Simulation summary

formula & symmetry & case & measured & functional & result \\
\hline
C15 YIr$_{2}$ & Fd$\bar{3}$m & - & formation enthalpy = -178 kJ/mol, or -0.616 eV per atom (give or take 0.029, by direct-synthesis calorimetry) & DFT-PBEsol & energy of formation -0.8 eV/atom \\
ordered Y$_{3}$Al$_{0.5}$Ga$_{0.5}$C & R$\bar{3}$m & superlattice with 2/2 periodicity & - & DFT-PBEsol & computed band gap 0.0 eV \\